Calculated properties

Formula; Symmetry; System; Theory; Remark; Result; lab value
triclinic TaW3S7Te; P1; point defect Br_S (site 3 of 7), 1 in 14; r2SCAN+D3(BJ); -; "lattice parameter a 3.258 Å; unit-cell edge length b 5.624 Å; c lattice constant 13.10 Å; ⟨d⟩ from the doped site to its 3 NNs 2.613 Å; ΔV/V (per-atom volumes) 1.117 %"; -
monoclinic CaNi4Au8; C2/m; point defect Pt_Au (14-fold site), 1 in 16; r2SCAN; -; "lattice parameter a 10.37 Å; unit-cell edge length b 8.987 Å; c lattice constant 5.209 Å; ⟨d⟩ from the doped site to its 14 NNs 2.957 Å; ΔV/V (per-atom volumes) -0.607 %"; -
BaNi4O8; R-3m; Bi substituting for Ni (site 1 of 2), 6.25% Bi; r2SCAN; -; "lattice parameter a 5.731 Å; c lattice constant 18.99 Å; ⟨d⟩ from the doped site to its 6 NNs 2.082 Å; ΔV/V (per-atom volumes) 1.960 %"; -
Co2PtNi2; -; (001) film, about 8 Å thick ({110} on the underlying tetragonal axes); PBEsol; -; "lattice parameter a 3.576 Å; unit-cell edge length b 7.945 Å; average nearest-neighbor distance ⟨dNN⟩ 2.418 Å; vertical distance between the top and bottom atoms 6.941 Å"; -
tetragonal LaNiGa3; I4mm; point defect Ba_La, 1 in 5; r2SCAN; -; "lattice parameter a 4.313 Å; c lattice constant 10.26 Å; ⟨d⟩ from the doped site to its 17 NNs 3.374 Å; ΔV/V (per-atom volumes) 1.912 %"; -
lithium hafnium chloride; -; point defect Se_Cl in a sheet, 1 in 24; HSE06; -; "lattice parameter a 6.377 Å; vertical distance between the top and bottom atoms 3.224 Å; ⟨d⟩ from the doped site to its 3 NNs 2.848 Å; relative variation of the area per atom 0.379 %"; -
γ′-Ni3Al; Pm-3m; Co substituting for Al, 1 in 8; r2SCAN; -; "lattice parameter a 3.521 Å; ⟨d⟩ from the doped site to its 12 NNs 2.466 Å; ΔV/V (per-atom volumes) -0.384 %"; -
monoclinic KYSiS4; P2_1; point defect Ga_Si, 1 in 4; r2SCAN; -; "lattice parameter a 6.473 Å; unit-cell edge length b 6.491 Å; c lattice constant 8.669 Å; ⟨d⟩ from the doped site to its 4 NNs 2.257 Å; ΔV/V (per-atom volumes) -0.222 %"; -
monoclinic Mg3Sc4Se8; C2/m; -; PBEsol; -; "lattice parameter a 10.78 Å; unit-cell edge length b 10.77 Å; c lattice constant 7.609 Å"; -
trigonal ordered Hf0.25Zr0.75S1.75Se0.25; P3m1; point defect La_Zr (site 1 of 3), 1 in 9; r2SCAN+D3(BJ); -; "lattice parameter a 3.687 Å; c lattice constant 23.67 Å; ⟨d⟩ from the doped site to its 6 NNs 2.905 Å; ΔV/V (per-atom volumes) 1.406 %"; -
L21 GdPd2In; -; point defect Y_Gd, 1 in 8; PBEsol; -; "lattice parameter a 6.726 Å; ⟨d⟩ from the doped site to its 8 NNs 2.903 Å; ΔV/V (per-atom volumes) -0.172 %"; -
FeRh3Al2; P4/mmm; -; r2SCAN; -; "lattice parameter a 2.978 Å; c lattice constant 8.977 Å; mass density 8.730 g cm⁻³; average nearest-neighbor distance ⟨dNN⟩ 2.575 Å; separation of the closest pair of atoms 2.567 Å"; -
Zr4NiGe; I422; Sn substituting for Ge, 1 in 4; r2SCAN; -; "lattice parameter a 6.641 Å; c lattice constant 5.342 Å; ⟨d⟩ from the doped site to its 10 NNs 2.871 Å; ΔV/V (per-atom volumes) 1.902 %"; -
trigonal Co2NiCu3; P3m1; -; r2SCAN; -; "lattice parameter a 2.481 Å; c lattice constant 24.98 Å"; -
tetragonal Co2Cu2Al; I4/mmm; -; PBEsol; -; "lattice parameter a 2.799 Å; c lattice constant 14.21 Å; mass density 8.111 g cm⁻³; average nearest-neighbor distance ⟨dNN⟩ 2.428 Å; separation of the closest pair of atoms 2.426 Å"; -
tetragonal Zr2FePt9; P4/mmm; -; PBEsol; not the ground state; "lattice parameter a 3.962 Å; c lattice constant 11.81 Å"; -
tetragonal CoNi2Cu2Al5; P4mm; point defect Mn_Cu (next to 8 Al, 5 Cu and 1 Ni), 1 in 8; r2SCAN; -; "lattice parameter a 2.880 Å; c lattice constant 14.66 Å; ⟨d⟩ from the doped site to its 14 NNs 2.714 Å; ΔV/V (per-atom volumes) 0.125 %"; -
tetragonal BeAg2SnSe4; I-42m; point defect Cu_Be, 1 in 4; r2SCAN; -; "lattice parameter a 5.582 Å; c lattice constant 12.68 Å; ⟨d⟩ from the doped site to its 4 NNs 2.383 Å; ΔV/V (per-atom volumes) 0.917 %"; -
tetragonal Nb2Ir9Rh; P4/mmm; point defect Au_Ir (site 2 of 4), 5.56% Au; r2SCAN; -; "lattice parameter a 3.886 Å; c lattice constant 11.70 Å; ⟨d⟩ from the doped site to its 12 NNs 2.792 Å; ΔV/V (per-atom volumes) 0.813 %"; -
CaTi2O4-type iron(II,III) oxide; -; -; r2SCAN; not the ground state; "lattice parameter a 2.870 Å; unit-cell edge length b 9.678 Å; c lattice constant 9.861 Å"; -
monoclinic In5AlAs6; Pm; -; r2SCAN; -; "lattice parameter a 7.388 Å; unit-cell edge length b 4.268 Å; c lattice constant 10.45 Å"; -
monoclinic YCuSe2; P2_1/c; point defect Sr_Y, 1 in 8; r2SCAN; -; "lattice parameter a 6.659 Å; unit-cell edge length b 7.313 Å; c lattice constant 7.126 Å; ⟨d⟩ from the doped site to its 11 NNs 3.222 Å; ΔV/V (per-atom volumes) 1.925 %"; -
orthorhombic cesium tetrachloroaluminate; Pnma; point defect S_Cl (site 1 of 3), 1 in 32; HSE06; -; "lattice parameter a 11.85 Å; unit-cell edge length b 7.276 Å; c lattice constant 9.710 Å; mean distance between the dopant and the closest atom 2.226 Å; ΔV/V (per-atom volumes) 0.504 %"; -
orthorhombic CoGeTe; Pbca; -; r2SCAN; -; "lattice parameter a 6.169 Å; unit-cell edge length b 6.210 Å; c lattice constant 11.12 Å"; a = 6.193, b = 6.233, c = 11.129 Å (cell quoted from ICSD 419780, on the paper's own axes)